First-principles data

When CaHgPH (P63mc) is calculated with SevenNet-l3i5 (machine-learned potential), the mean atomic volume is 19.0 Å³ per atom.
When Au2CuSn (Fm-3m) is calculated with r2SCAN+rVV10, the ΔEf is 0.04 eV/atom.
When AsVO4 (I41/a) is calculated with WC, the theoretical minimum direct energy gap is 1.428 eV.
When monoclinic Ag2HgSiSTe3 (Cm) is calculated with HSE, the lattice constant a is 9.149 Å, the unit cell dimension b is 8.669 Å, the lattice constant c is 7.444 Å, the density ρ is 5.983 g/cm3, the average nearest-neighbor distance is 2.458 Å and the angle between the a and c axes of the conventional cell is 126.1 degrees.
When In7Pb5 (Pmm2) (+1.5% biaxial strain in the (001) plane) is calculated with r²SCAN, the lattice constant a is 3.391 Å, the unit cell dimension b is 10.63 Å, the lattice constant c is 9.604 Å, the density ρ is 8.821 g/cm3, the average nearest-neighbor distance is 3.362 Å and the shortest bond length from In to its first coordination sphere is 3.318 Å.
When monoclinic Au3Ag7 (C2/m) is calculated with HISS, the theoretical E_gap is 0.00 eV.
When tetradymite-type Sb2SeTe2 is calculated with rev-vdW-DF2, the mean atomic volume is 30.9 Å³ per atom. When it is measured, the volume is 30.32 Å³/atom (302 K, diffraction).
We ran GGA-PBEsol on hexagonal LuZnSn (P6_3/mmc) and found that its density of states N(E) averaged over approximately EF ± 0.2 eV is 0.416 states/eV per atom.
We ran r²SCAN on tetragonal BaLuTe2F (P4/mmm) and found that its elastic constant C33 is 139.1 GPa, its elastic constant C44 is 18.44 GPa, its Hill-averaged Poisson ratio is 0.255, its speed of sound (longitudinal, polycrystalline) is 3.767 km/s, its polycrystalline transverse sound velocity is 2.161 km/s and its ΘD (elastic) is 228.3 K.
We ran SevenNet-0 (machine-learned potential) on cubic ZrFePt4 (F-43m) and found that its lowest zone-center optical phonon frequency (negative if imaginary) is -107.1 1/cm.
When cubic WMnFeZn (F-43m) (on the lattice of WMnFeAl) is calculated with AM05, the magnetic moment per atom is 0.21 μB per atom.
We ran vdW-DF3-opt2 on wurtzite CdTe (P6_3mc) (+3.6% shear strain between [11-20] and [1-100]) and found that its strain energy is 1.663 meV atom⁻¹ and its shear stress σs is 0.418 GPa.
We ran DFT-LDA on trigonal Ni2Sn3 (P-3m1) and found that its density of states N(E) averaged over approximately EF ± 0.2 eV is 0.538 states/eV per atom.
When monoclinic C2H6O6 (P2_1/c) is calculated with rVV10, the theoretical minimum direct energy gap is 3.702 eV.
We ran WC on orthorhombic Ru3Ni (Pmm2) (+1.5% biaxial strain in the (001) plane, other dimensions held) and found that its density of states N(E) averaged over approximately EF ± 0.2 eV is 1.062 states/eV per atom and its mean carrier speed at the Fermi energy is 3.432 10⁵ m/s.
We ran HLE17 on YAB (YAl3B4O12) (R32) (at 16 GPa) (remark: doubtful) and found that its conduction-band effective mass is 3.26 m_e.